Calculated properties

formula; symmetry; case; method; remark; highest-frequency Γ mode without LO–TO splitting [1/cm]; experimental value
MgZn4S5; R3m; -; MACE-MPA-0+D3(BJ) (machine-learned potential); without LO-TO splitting; 384; -
trigonal AlLa2LuO6; P3m1, #156; -; SevenNet-0 (machine-learned potential); without LO-TO splitting; 730; -
BaB6; Pm-3m; -3.6% biaxial strain in the (110) plane; r2SCAN meta-GGA; without LO-TO splitting; 1229; -
α-quartz SiO2; P3221; at 1.5 GPa; GGA-PBE; without LO-TO splitting; 1123; SiO2 (P3221) at ambient pressure: highest zone-centre phonon 1157 cm⁻¹ (1.5 K, infrared reflectivity fit)
tetragonal O5Se2Y2Zr2; I4/mmm, #139; under 4 GPa pressure; GGA-PBEsol; without LO-TO splitting; 853; -
sphalerite zinc(II) selenide; -; -; DFT-LDA; without LO-TO splitting; 219; highest zone-centre phonon 205 cm⁻¹ (zinc blende, powder, 300 K, Raman scattering)
Zn2SSe; P3m1; +2% biaxial strain in the (0001) plane; SevenNet-0 (machine-learned potential); without LO-TO splitting; 256; -
trigonal C2Hf5N4Nb; P-3m1, #164; -; MACE-MPA-0 (machine-learned potential); without LO-TO splitting; 571; -
hexagonal BrPZn2; P-6m2, #187; -; SevenNet-0 (machine-learned potential); without LO-TO splitting; 214; -
Ta2WRu; P4/mmm; +3% uniaxial strain along [110]; PET-OMat-S (machine-learned potential); without LO-TO splitting; 206; -
trigonal Al3As2Sb; P3m1, #156; +1.5% biaxial (10-10) strain at constant perpendicular cell length; GGA-PBEsol; without LO-TO splitting; 353; -
hexagonal Cd2SSe; P-6m2, #187; -1.2% biaxial strain parallel to (0001); PBEsol+D3(BJ); without LO-TO splitting; 234; -
wurtzite cuprous chloride; P63mc, #186; uniaxial strain ∥ [1-100]: +2%, transverse dimensions constant; GGA-PBE; without LO-TO splitting; 237; unstrained CuCl (F-43m): highest zone-centre phonon 166 cm⁻¹ (4.2 K, inelastic neutron scattering)
tetragonal CdCuNaTe2; P-4m2, #115; -; GGA-PBEsol; without LO-TO splitting; 239; -
cubic Ca2O6PbZr; Fm-3m, #225; -; MACE-MPA-0 (machine-learned potential); without LO-TO splitting; 795; -
trigonal AlCu2GaO4; P-3m1, #164; +3.6% biaxial (10-10) strain at constant perpendicular cell length; MACE-MPA-0 (machine-learned potential); without LO-TO splitting; 637; -
YAlN2; P4/mmm; -; PET-MAD-S 1.6 (machine-learned potential); without LO-TO splitting; 617; -
ferroelectric LiNbO3; R3c; +0.8% uniaxial strain along [0001]; GGA-PBEsol; without LO-TO splitting; 875; unstrained LiNbO3 (R-3): highest zone-centre phonon 738 cm⁻¹ (powder, Raman scattering)
cuprite (dicopper oxide); -; -3% [111] uniaxial strain; rigid-ion Morse (force field); without LO-TO splitting; 718; unstrained Cu2O (Pn-3m): highest zone-centre phonon 79 meV (Γ4- (Γ15-) mode)
cubic Au3Cu; Pm-3m, #221; +1% biaxial strain parallel to (001); EAM (force field); without LO-TO splitting; 155; -
Cd2Cl6Zn; -; nanosheet, biaxial strain ε∥ = +2.4%; SevenNet-0 (machine-learned potential); without LO-TO splitting; 202; -
cubic O8SnZn6; Fm-3m, #225; -; PBE+U; without LO-TO splitting; 557; -
InSe (indium monoselenide); -; nanosheet, biaxial strain ε∥ = +1%; PET-OMat-S (machine-learned potential); without LO-TO splitting; 212; -
zinc-blende boron phosphide; -; uniaxial strain ∥ [110]: -3%, transverse dimensions constant; CHGNet 0.3.0 (machine-learned potential); without LO-TO splitting; 599; unstrained BP (zinc blende, F-43m): highest zone-centre phonon 794 cm⁻¹ (300 K, Raman scattering)
monoclinic Al2AsP; Pm, #6; -; PET-OMat-S+D3(BJ) (machine-learned potential); without LO-TO splitting; 437; -
monoclinic SiSn; C2/c, #15; +0.5% biaxial strain parallel to (001); GGA-PBE; without LO-TO splitting; 454; -
B2S3; R-3c; -; vdW-DF; without LO-TO splitting; 831; -
hexagonal AgCuIn2; P-6m2, #187; -; PET-OMat-S (machine-learned potential); without LO-TO splitting; 174; -
TiFe3; P4/mmm; -; GGA-PBE; "doubtful; without LO-TO splitting"; 301; -
trigonal Al2NP; P3m1, #156; -; PET-MAD-S 1.6 (machine-learned potential); without LO-TO splitting; 667; -
Ni4GeSi3; Pm; -; GFN1-xTB (tight binding); "doubtful: it relaxed to a cell whose proportions differ from the given one's by over 8%; without LO-TO splitting"; 296; -
zinc-blende AlP; F-43m; at 3 GPa; r2SCAN+D3(BJ); without LO-TO splitting; 462; AlP (sphalerite, F-43m) at ambient pressure: zone-centre TO phonon 439 cm⁻¹ (298 K)